Calculated properties

Q: What does GW (G0W0 from PBE) give for lithium tantalum niobium oxide (Li2TaNbO6) (No. 83)?
A: The computed minimum direct band gap is 3.453 eV.

Task: estimate the GGA-PBE result for ScAlO3 (R3c) (on the lattice of GaAlO3).
Answer: computed minimum direct band gap 5.068 eV

Task: estimate the WC result for akimotoite (MgSiO3) (R-3) (+1.5% biaxial strain in the (0001) plane).
Answer: computed minimum direct band gap 5.816 eV
Experimentally, unstrained MgSiO3 (enstatite, Pbca) has a band gap of 8.8 eV (300 K, normal-incidence specular reflectance).

Q: What does HSE06@PBE give for Ge5N8Si (No. 6)?
A: The computed minimum direct band gap is 3.727 eV.

Task: estimate the GW (G0W0 from PBEsol) result for bismuth scandium oxide (BiScO3) (No. 161).
Answer: computed minimum direct band gap 4.085 eV

Task: estimate the B3LYP result for Hf2SSe3 (P3m1).
Answer: computed minimum direct band gap 2.424 eV
Measurements on Hf2SSe3 (alloy, P-3m1) find a band gap of 1.35 eV (300 K, optical absorption edge).

Task: estimate the LDA result for IIn2Sb (No. 186) (+2% biaxial (0001) strain at constant perpendicular cell length).
Answer: computed minimum direct band gap 0.883 eV

Q: What does HSE06@PBE give for Al2SSe (No. 160) (at p = 6 GPa)?
A: The computed minimum direct band gap is 3.160 eV.

Task: estimate the PBE+D3(BJ) result for magnesium zinc oxide (MgZnO2) (No. 59) (+2% biaxial (010) strain at constant perpendicular cell length).
Answer: computed minimum direct band gap 2.701 eV
As measured, MgZnO2 (alloy, P63mc) has a band gap of 4.5 eV (film).

Q: What does PBEsol+D3(BJ) give for lutetium aluminum oxide (LuAlO3) (No. 194)?
A: The computed minimum direct band gap is 3.795 eV.

Task: estimate the r²SCAN result for ZnBi2SnO6 (R3).
Answer: computed minimum direct band gap 3.687 eV

Task: estimate the rev-vdW-DF2 result for Y2CoAgBi2 (R3m) (+1% biaxial strain in the (0001) plane) (remark: doubtful: the gap is so narrow that the bands may be crossed or inverted).
Answer: computed minimum direct band gap 0.127 eV

Task: estimate the PBEsol+D3(BJ) result for GaBP2 (P-4m2) (remark: doubtful: the gap is so narrow that the bands may be crossed or inverted).
Answer: computed minimum direct band gap 0.546 eV

Task: estimate the GGA-PBEsol result for PbHg2STe2 (P3m1) (remark: doubtful: the gap is so narrow that the bands may be crossed or inverted).
Answer: computed minimum direct band gap 0.126 eV

Task: estimate the GGA-PBE result for MgHf2O5 (Cmcm) (+2.25% uniaxial strain along [001]).
Answer: computed minimum direct band gap 5.071 eV

Task: estimate the GGA-PBE result for lead hafnium oxide (PbHfO3) (No. 87) (+3% biaxial strain parallel to (001)).
Answer: computed minimum direct band gap 2.465 eV
When unstrained PbHfO3 (perovskite, Pbam) is measured, the band gap is 3.4 eV (optical measurement).

Q: What does HSE06 give for wurtzite AlP (No. 186)?
A: The computed minimum direct band gap is 3.316 eV.
Experimentally, AlP (zincblende, F-43m) has a smallest direct gap of 3.58 eV (300 K).

Task: estimate the GW (G0W0 from LDA) result for tetragonal perovskite BaO3Ti (uniaxial strain ∥ [001]: -4.5%, transverse dimensions constant).
Answer: computed minimum direct band gap 3.665 eV
Measurements on unstrained BaO3Ti (tetragonal, P4mm) find a smallest direct gap of 3.13 eV (single crystal, 298 K, from k^2 extrapolation, optical absorption edge).

Q: What does HSE06@PBE give for Sr2AlNbO6 (P4/mmm) (+1.5% uniaxial strain along [100], other dimensions held)?
A: The computed minimum direct band gap is 3.049 eV.

Q: What does HSE06 give for PbGeSi14 (P-42m)?
A: The computed minimum direct band gap is 0.535 eV.

Q: What does GW (G0W0 from LDA) give for aluminum nitride (AlN) (No. 216)?
A: The computed minimum direct band gap is 5.794 eV.
As measured, AlN (F-43m) has a smallest direct gap of 5.93 eV (film, spectroscopic ellipsometry).

Task: estimate the GLLB-SC result for diamond (C) (-0.5% biaxial strain parallel to (001)).
Answer: computed minimum direct band gap 6.931 eV
In experiments on unstrained C (Fd-3m), the smallest direct gap is 7.3 eV (ultraviolet reflectance with Kramers-Kronig analysis).

Task: estimate the GGA-PBEsol result for AgH8Li2N4Na (No. 5) (uniaxial strain ∥ [001]: +3.6%, transverse dimensions constant).
Answer: computed minimum direct band gap 2.760 eV

Q: What does GGA-PBE give for lead cadmium sulfide (PbCd2S3) (No. 9) (-2.4% strain applied along the [010] axis)?
A: The computed minimum direct band gap is 2.099 eV.

Task: estimate the PBE0 result for anatase HfO2.
Answer: computed minimum direct band gap 7.204 eV
Measurements on HfO2 (phase not stated) find a smallest direct gap of 5.9 eV.

Task: estimate the GW (G0W0 from PBE) result for aluminum arsenide (AlAs) (+0.75% biaxial strain parallel to (001)).
Answer: computed minimum direct band gap 2.595 eV
In the lab, unstrained AlAs (F-43m) shows a smallest direct gap of 3.1 eV (300 K, at Gamma).

Q: What does PBE0@PBE give for Bi3GeSbSe7 (No. 156) (remark: doubtful: the step to a band edge, which was taken from another method's bands, may not hold here)?
A: The computed minimum direct band gap is 0.896 eV.

Task: estimate the PBE+D3(BJ) result for CaCO3 (Ama2).
Answer: computed minimum direct band gap 4.910 eV

Task: estimate the RPBE result for a nanosheet of AsB.
Answer: computed minimum direct band gap 0.787 eV

Task: estimate the GFN1-xTB (tight binding) result for GeSi7 (No. 8) (in the unit cell of SnSi7).
Answer: computed minimum direct band gap 0.556 eV

Q: What does B3LYP give for CdZnO2 (Pmc21)?
A: The computed minimum direct band gap is 1.914 eV.

Task: estimate the rSCAN result for gallium aluminum nitride (GaAl7N8) (No. 8) (at p = 7.5 GPa).
Answer: computed minimum direct band gap 4.736 eV